DFT results

| Compound | Space group | Case | Functional | Theoretical band gap [eV] | experiment |
|---|---|---|---|---|---|
| orthorhombic CoFe | Pnma, orthorhombic | on the lattice of TiCo | HSE06 | 0.00 | unstrained CoFe (phase not stated): band gap = 0 eV (metallic, no gap) |
| rhombohedral AlInSb<sub>2</sub> | R3m, rhombohedral | +2% biaxial strain in the (0001) plane, other dimensions held | mBJ | 0.80 | - |
| tetragonal LaPbPd<sub>6</sub> | P4/mmm, tetragonal | - | SCAN | 0.00 | - |
| WCu6Al5 | Cmmm | - | WC | 0.00 | - |
| rhombohedral Cl<sub>6</sub>GaRu | R-3, rhombohedral | - | r2SCAN+D3(BJ) | 0.23 | - |
| orthorhombic Au<sub>2</sub>Cu<sub>3</sub>Pd<sub>3</sub> | Cmmm, orthorhombic | +2% biaxial strain in the (001) plane, other dimensions held | WC | 0.00 | - |
| rhombohedral C<sub>2</sub>CaMgN<sub>4</sub> | R-3m, rhombohedral | - | DD-r2SCANH | 6.14 | - |
| cubic IrRe<sub>3</sub> | Pm-3m, cubic | -1% biaxial strain in the (001) plane | LDA+SOC | 0.00 | - |
| orthorhombic Ga<sub>2</sub>O<sub>5</sub>Pb<sub>2</sub> | Immm, orthorhombic | - | GW (G₀W₀@HSE06) | 3.73 | - |
| C8H8Br4 | P21/c | +0.75% biaxial strain in the (001) plane | HSE06+D3 | 4.58 | - |
| monoclinic Co<sub>2</sub>FePt<sub>3</sub> | Cm, monoclinic | - | optB88-vdW | 0.00 | - |
| orthorhombic Cl<sub>2</sub>O<sub>2</sub>Se | Fdd2, orthorhombic | - | GLLB-SC | 4.50 | - |
| post-perovskite MgGeO3 | Cmcm | +1% biaxial strain in the (001) plane, other dimensions held | MN15 | 6.87 | unstrained MgGeO3 (Pbca): optical gap = 5.68 eV (polycrystal, 295 K, diffuse reflectance) |
| InGa7Se5S3 | P3m1 | - | r2SCAN+D3(BJ) | 1.44 | - |
| trigonal Al<sub>2</sub>AsBN<sub>2</sub> | P3m1, trigonal | - | HSE12s | 1.40 | - |
| orthorhombic Cu<sub>9</sub>NiPt<sub>2</sub> | Cmmm, orthorhombic | +1.5% biaxial strain in the (001) plane | HSE06 | 0.00 | - |
| orthorhombic Ge<sub>6</sub>VZr<sub>2</sub> | C222, orthorhombic | - | HSEsol | 0.00 | - |
| CGaMo<sub>2</sub> MAX phase | P6<sub>3</sub>/mmc, hexagonal | - | v2-sregTM | 0.00 | band gap = 0 eV (MAX phase, a metal, no gap) |
| Na2ScInCl6 | R3 | +2.25% uniaxial strain along [1-100], other dimensions held | HSE06 | 3.74 | - |
| trigonal GeSiTa | P3<sub>1</sub>12, trigonal | -0.8% uniaxial strain along [0001] | HSE06 | 0.00 | unstrained GeSiTa (phase not stated): band gap = 0 eV (metallic, no gap) |
| rhombohedral ClNa | R3m, rhombohedral | - | HSE06 | 6.23 | ClNa (ClNa structure, Fm-3m): band gap = 8.6 eV |
| monoclinic Ge<sub>5</sub>Pb<sub>3</sub>Se<sub>2</sub>Te<sub>6</sub> | Cm, monoclinic | -1% uniaxial strain along [100] | rMS-RPBEl | 0.47 | - |
| trigonal CuGaP<sub>2</sub>Se<sub>6</sub> | P-31c, trigonal | on the lattice of AgGaP2Se6 | GW (G₀W₀@HSE06) | 1.30 | - |
| trigonal Pb<sub>3</sub>SSe<sub>2</sub> | P-3m1, trigonal | -1.5% biaxial strain in the (0001) plane | PBEsol0 | 0.92 | - |
| hexagonal Fe<sub>3</sub>SiTe<sub>2</sub> | P6<sub>3</sub>/mmc, hexagonal | - | HSE06 | 0.00 | - |
| cubic AsCu<sub>3</sub>S<sub>4</sub> | P-43m, cubic | +1% biaxial strain in the (111) plane | HSE06 | 0.00 | unstrained AsCu3S4 (Pmn21): band gap = 1.28 eV (powder, diffuse reflectance absorption edge) |
| cubic CoRu<sub>7</sub> | Fm-3m, cubic | - | HSE06 | 0.00 | - |
| trigonal PbS<sub>3</sub>SnZn | P3m1, trigonal | on the lattice of PbCdSnS3 | N12-SX | 0.87 | - |
| monoclinic HfS<sub>4</sub>W | C2/m, monoclinic | on the lattice of HfTiS4 | LDA | 0.00 | - |
| triclinic CS<sub>2</sub>Sc<sub>4</sub>Se | P-1, triclinic | -1.2% biaxial strain in the (001) plane | HSE06 | 0.00 | - |
| Rb4AuI2Cl | P-1 | - | r2SCAN | 3.54 | - |
| trigonal As<sub>2</sub>Cu<sub>2</sub>PbSr | P-3m1, trigonal | on the lattice of SrCaCu2As2 | rMS-RPBEl | 0.00 | - |